DFT results

Task: estimate the r2SCAN+rVV10 result for GePbC<sub>2</sub> (space group #187).
Answer: V/N 17.7 Å³ per atom

Task: estimate the PBEsol result for Na2HfMoO6 (space group R3).
Answer: V/N 11.9 Å³ per atom

Task: estimate the PBE result for IrAl<sub>3</sub> (space group #194) (remark: without LO-TO splitting).
Answer: maximum zone-center phonon frequency (no LO-TO splitting) 398 1/cm

Q: What does PBE give for Al<sub>2</sub>GaAsSb<sub>2</sub> (space group #156) (-1.5% biaxial strain in the (0001) plane)?
A: The strain perpendicular to the (0001) plane is 0.737 %.

Q: What does PET-OMAD-S (machine-learned potential) give for beta-Sn<sub>3</sub>N<sub>4</sub>?
A: The c<sub>11</sub> is 151.2 GPa, the c<sub>12</sub> is 108.9 GPa, the c<sub>13</sub> is 68.74 GPa, the c<sub>33</sub> is 238.0 GPa and the c<sub>44</sub> is -15.65 GPa.

Task: estimate the Stillinger-Weber (force field) result for CdS (space group #186) (on the lattice of CdSe).
Answer: VRH shear modulus G 36.06 GPa, Young's modulus (Voigt–Reuss–Hill average) 85.22 GPa, c<sub>11</sub> 94.56 GPa, c<sub>12</sub> 21.64 GPa, c<sub>13</sub> 17.58 GPa and c<sub>33</sub> 98.61 GPa
Measurements on unstrained CdS (P63mc) find a shear modulus of 15 GPa, a C11 of 90.7 GPa, a C13 of 51 GPa and a C33 of 94.8 GPa (single crystal, 298 K). Measurements on unstrained CdS (hexagonal (6mm), P63mc) find a C12 of 52.1 GPa (single crystal). Measurements on unstrained CdS (hexagonal, P63mc) find a Young's modulus of 42 GPa (293 K, polycrystal average from single-crystal data).

Q: What does PBE+D3(BJ) give for Sn<sub>3</sub>TaSe<sub>8</sub> (space group #10)?
A: The V/N is 25.0 Å³ per atom.

Q: What does AM05 give for rhombohedral Be2SeSO2 (space group R3m)?
A: The V/N is 11.9 Å³ per atom.

Q: What does MACE-MPA-0 (machine-learned potential) give for ScInO<sub>3</sub> (space group #161)?
A: The VRH shear modulus G is 71.37 GPa, the Young's modulus (Voigt–Reuss–Hill average) is 186.7 GPa, the c<sub>11</sub> is 274.4 GPa, the c<sub>12</sub> is 134.2 GPa, the c<sub>13</sub> is 103.9 GPa and the c<sub>33</sub> is 234.2 GPa.

Task: estimate the LDA result for Au<sub>2</sub>CaSi<sub>2</sub> (space group #139) (at 6 GPa).
Answer: V/N 17.2 Å³ per atom
In experiments on Au2CaSi2 (I4/mmm) at ambient pressure, the volume is 18.70 Å³/atom (diffraction).

Task: estimate the PBE+D3(BJ) result for α-V2O5 (space group Pmmn).
Answer: B<sub>0</sub> 63 GPa
When it is measured, the bulk modulus is 50 GPa.

Q: What does PET-MAD-S 1.6 (machine-learned potential) give for Ca<sub>4</sub>AsNbS<sub>8</sub> (space group #12)?
A: The V/N is 23.4 Å³ per atom.

Task: estimate the PBE+D3(BJ) result for rhombohedral Mg2AsBr (space group R3m).
Answer: c<sub>33</sub> 32.56 GPa, c<sub>44</sub> 8.49 GPa, Hill-averaged Poisson ratio 0.343, polycrystalline longitudinal elastic wave velocity v<sub>l</sub> 3.791 km s⁻¹, v<sub>t</sub> (polycrystal) 1.853 km s⁻¹ and Θ<sub>D</sub> (elastic) 204.3 K

Task: estimate the PBE result for PdCo<sub>2</sub>Si<sub>6</sub> (space group #164).
Answer: E<sub>f</sub> -0.39 eV atom⁻¹

Task: estimate the PBEsol result for a sheet of Mo2VS4Se2 (remark: doubtful).
Answer: E<sub>vac</sub> − E<sub>F</sub> 5.50 eV

Task: estimate the AM05 result for VSc<sub>5</sub>N<sub>6</sub> (space group #164).
Answer: DOS near E<sub>F</sub> (about ±0.4 eV) 0.196 states/eV per atom

Task: estimate the PBE+rVV10L result for GeSi<sub>2</sub> (space group #12) (+1.5% biaxial strain in the (001) plane).
Answer: computed energy band gap 0.28 eV

Q: What does vdW-DF-cx give for WC-type MoP (-1% biaxial strain in the (10-10) plane)?
A: The V/N is 14.2 Å³ per atom.
As measured, unstrained MoP (P-6m2) has a volume of 14.35 Å³/atom (diffraction).

Task: estimate the HSE06 result for α-PbO (space group #129).
Answer: computed min. direct gap 3.272 eV
As measured, PbO (P4/nmm) has a smallest direct gap of 2.84 eV (300 K, optical absorption).

Q: What does rev-vdW-DF2 give for TiWTe<sub>4</sub> (space group #8)?
A: The mass per unit volume is 7.947 g/cm³, the ⟨d<sub>NN</sub>⟩ is 2.746 angstrom, the cell parameter a is 13.74 angstrom, the b-axis lattice constant is 3.608 angstrom, the cell length c is 6.337 angstrom and the lattice angle β of the conventional cell is 99.25 degrees.

Q: What does HSE06@PBE give for GeSi<sub>3</sub>O<sub>8</sub> (space group #10) (-1.6% uniaxial strain along [100])?
A: The computed energy band gap is 5.99 eV.

Task: estimate the r²SCAN result for anatase HfO<sub>2</sub> (space group #141) (-1% biaxial strain in the (001) plane).
Answer: lowest optical phonon frequency at Γ (imaginary shown as negative) 122.1 1/cm

Q: What does PET-OMat-S+D3(BJ) (machine-learned potential) give for AgLaSe<sub>2</sub> (space group #19)?
A: The V/N is 26.6 Å³ per atom.

Task: estimate the PET-OMat-S+D3(BJ) (machine-learned potential) result for trigonal PbCdI4 (lead cadmium iodide) (space group P3m1).
Answer: VRH shear modulus G 7.03 GPa, Young's modulus (Voigt–Reuss–Hill average) 18.18 GPa, c<sub>11</sub> 28.38 GPa, c<sub>12</sub> 11.88 GPa, c<sub>13</sub> 8.13 GPa and c<sub>33</sub> 20.86 GPa

Q: What does PBE+U give for NiTl<sub>4</sub>F<sub>7</sub> (space group #216)?
A: The net spin moment is 0.08 μB/atom.

Task: estimate the PET-OMAD-S (machine-learned potential) result for FeAsS (space group P21/c) (-2.25% biaxial strain in the (001) plane).
Answer: V/N 13.4 Å³ per atom
Measurements on unstrained FeAsS (P21/c) find a volume of 14.62 Å³/atom (diffraction).

Task: estimate the HSE06 result for Zn<sub>2</sub>CdMgO<sub>4</sub> (space group #156).
Answer: computed min. direct gap 1.849 eV

Q: What does PBE give for a 2D form of SnHfSe<sub>2</sub>Te<sub>2</sub> (on the lattice of HfTiSe2Te2)?
A: The E<sub>vac</sub> − E<sub>F</sub> is 4.91 eV.

Q: What does MACE-MPA-0 (machine-learned potential) give for BiYNaI (space group #123)?
A: The E<sub>f</sub> is -0.96 eV atom⁻¹.

Task: estimate the PBE+D3(BJ) result for LaLiBr<sub>4</sub> (space group #166).
Answer: mass per unit volume 4.702 g/cm³, ⟨d<sub>NN</sub>⟩ 2.961 angstrom, cell parameter a 4.987 angstrom, cell length c 22.90 angstrom and average distance from the La site to its 6 nearest neighbors 3.039 angstrom

Task: estimate the MACE-MPA-0 (machine-learned potential) result for delafossite TaAgN<sub>2</sub> (+2% biaxial strain in the (0001) plane, other dimensions held).
Answer: ΔE vs. the undeformed cell 13.08 meV/atom and mean in-plane stress σ<sub>∥</sub> (positive = tensile) 7.063 GPa

Task: estimate the PBE result for LuLaK<sub>2</sub>Te<sub>4</sub> (space group #12).
Answer: V/N 37.7 Å³ per atom